rock-salt YN [Fm3̄m] by DFT-r2SCAN -> a-axis length 4.896 angstrom [observed: a = 4.894 Å (powder)]